Simulation summary

C₂₄H₁₆N₂ (P-1)
functional: r²SCAN+rVV10
atomic volume: 9.7 Å3/atom
expt.: volume = 10.53 Å³/atom (293 K, diffraction)